Computed values

When orthorhombic H3GaNF3 in Aem2, #39 ((010) plane strained biaxially by +2.25%) is calculated with DFT-PBEsol, the me* is 0.54 mₑ. When Rb2LaBiS4 in P2/m (at 1 GPa) is calculated with rSCAN, the directional harmonic mean hole mass ⟨1/mh*⟩⁻¹ is 0.697 mₑ. When trigonal FePtSe in P-3m1, #164 (constrained to the FeNiSe lattice) is calculated with rev-vdW-DF2, the magnetization M is 0.48 μB/atom. We ran DFT-HSE06 on cubic Rb2LiPF6 in Fm-3m, #225 and found that its crystallographic density Dx is 3.705 g cm⁻³, its mean nearest-neighbor separation is 2.198 angstrom, its length of lattice vector a is 8.334 angstrom and its P-site bond length averaged over the 6 nearest neighbours is 1.987 angstrom. We ran HSE06+BSE on scheelite-type yttrium orthovanadate (under uniaxial strain of -4.5% in the [001] direction, other dimensions fixed) and found that its lowest direct exciton binding energy is 0.944 eV, its E_opt (first bright exciton) is 3.822 eV and its 589 nm refractive index with excitonic contributions included is 2.290. Experimentally, unstrained YVO4 (tetragonal, I41/amd) has a refractive index of 2.1 (single crystal, average index). When orthorhombic Sn2HgSeTe2 in Imm2, #44 is calculated with DFT-HSE06, the calculated band gap is 0.00 eV. We ran DFT (LDA) on tetragonal Ga2AlAs3 in I-4m2, #119 and found that its calculated minimum direct band gap is 0.868 eV. When LaCr4Se8 in R-3m (spins alternating (10-10) planes) is calculated with HSEsol, the largest on-site spin moment is 3.078 μB. When orthorhombic C4H10N2O2 in Pnma, #62 ((100) plane strained biaxially by +1.6%) is calculated with rVV10, the volume per atom is 9.6 Å3/atom. Experiment gives unstrained C4H10N2O2 (Pnma) a volume of 10.03 Å³/atom (293 K, diffraction). We ran PET-OMat-S (machine-learned potential) on Al2NP in Cm and found that its θD from elastic constants is 659.8 K. When triclinic C6H4S4 in P-1, #2 (under an applied pressure of 1 GPa) is calculated with rVV10, the softest optical mode frequency at q = 0 (negative if unstable) is 29.99 cm^-1. We ran rVV10 on triclinic C10H8Br2F2Sb2Ni in P-1, #2 (constrained to the C10H8Br2F2Sb2Pt lattice) and found that its mean nearest-neighbor separation is 1.352 angstrom and its Ni-site bond length averaged over the 2 nearest neighbours is 1.845 angstrom. When tetragonal Cr3Co4Si in I4/mmm, #139 is calculated with PET-OMat-S (machine-learned potential), the shear modulus (VRH average) is 111.6 GPa, the Young's modulus (Voigt–Reuss–Hill average) is 283.4 GPa, the C11 is 375.1 GPa, the C12 is 72.77 GPa, the C13 is 158.9 GPa and the C33 is 316.5 GPa. We ran DFT-PBEsol on monoclinic Pb7Se6Te in C2/m, #12 (remark: doubtful: the gap is so narrow that the bands may be inverted) and found that its directional harmonic mean hole mass ⟨1/mh*⟩⁻¹ is 0.097 mₑ. We ran DFT-PBEsol on tetragonal K2LiAg3V2O8 in P-4, #81 ((001) plane strained biaxially by -2%) (remark: doubtful) and found that its directional harmonic mean hole mass ⟨1/mh*⟩⁻¹ is 1.585 mₑ. We ran DFT-PBEsol on orthorhombic CrRu5 in Cmmm, #65 and found that its density of states within about 0.2 eV of the Fermi energy is 1.197 states/eV per atom. We ran DFT-HSE06 on tetragonal zinc telluride in P4/nmm, #129 and found that its calculated band gap is 1.13 eV. Experimentally, ZnTe (F-43m) has a band gap of 2.28 eV (298 K). When orthorhombic Zr3NbTi2Ge4 in Amm2, #38 ((100) plane strained biaxially by +0.8%) is calculated with r2SCAN-L, the calculated band gap is 0.00 eV. We ran DFT-r2SCAN on niobium gallium carbide MAX phase in P6_3/mmc, #194 (-1% uniaxial deformation along [0001]) and found that its density of states within about 0.2 eV of the Fermi energy is 0.425 states/eV per atom, its total energy per atom referenced to zero strain is 0.899 meV atom⁻¹ and its uniaxial tensile stress (negative in compression) is -1.961 GPa. When CdZn2HgTe4 in I-4 is calculated with PET-MAD-S 1.6 (machine-learned potential), the C44 is 24.35 GPa, the Poisson's ratio νH in the Hill approximation is 0.318, the longitudinal acoustic velocity (polycrystalline average) is 3.259 km s⁻¹, the polycrystalline shear wave velocity is 1.684 km s⁻¹ and the θD from elastic constants is 177.3 K. We ran DFT-HSE06 on monoclinic KLiPb2S3 in Cm, #8 and found that its enthalpy of formation is -0.86 eV/atom. We ran DFT-HSE06 on rutile SnO2 in P42/mnm (remark: doubtful: it includes the strain energy of another functional's geometry) and found that its energy per atom referenced to the Pbca structure is -56.31 meV atom⁻¹. When trirutile Ta2VO6 is calculated with DFT-HSE06 (remark: not the ground state), the largest on-site spin moment is 2.342 μB. When tetragonal Sr2Zn3Al5 in P-4m2, #115 ((110) plane strained biaxially by +3%) is calculated with LAK, the density of states within about 0.2 eV of the Fermi energy is 0.341 states/eV per atom. We ran DFT-PBEsol on rhombohedral La2PdAuO6 in R-3, #148 and found that its density of states within about 0.2 eV of the Fermi energy is 0.410 states/eV per atom. When Cd3MgS2Te2 in Pmm2 is calculated with DFT-PBEsol (remark: without LO-TO splitting), the ω_max(Γ) is 320 cm^-1. We ran TPSS on trigonal YV2O6 in P-31m, #162 (remark: doubtful: it includes the strain energy of another functional's geometry) and found that its enthalpy of formation is -2.71 eV/atom. We ran HSE06+D3(BJ) on monoclinic C8H10N2 in P2_1/c, #14 (under an applied pressure of 8 GPa) and found that its calculated minimum direct band gap is 6.817 eV and its directional harmonic mean hole mass ⟨1/mh*⟩⁻¹ is 1.174 mₑ. We ran vdW-DF2 on rhombohedral LaFCl2 in R3m, #160 (+1% uniaxial deformation along [1-100]) and found that its volume per atom is 25.4 Å3/atom. We ran DFT-HSE06 on orthorhombic Ti4Ir2Si3Ge in Amm2, #38 and found that its calculated band gap is 0.00 eV. We ran DFT-r2SCAN on monoclinic Ca2ZnSb2 in C2/m, #12 ((010) plane strained biaxially by +1%) and found that its total energy per atom referenced to zero strain is 1.378 meV atom⁻¹ and its mean biaxial stress (tension positive) is 0.831 GPa. When trigonal Mn2NiO8 in P-3, #147 (up-up-down spin configuration) is calculated with DFT (LDA) (remark: doubtful: the cell may not be fully relaxed), the largest on-site spin moment is 1.006 μB.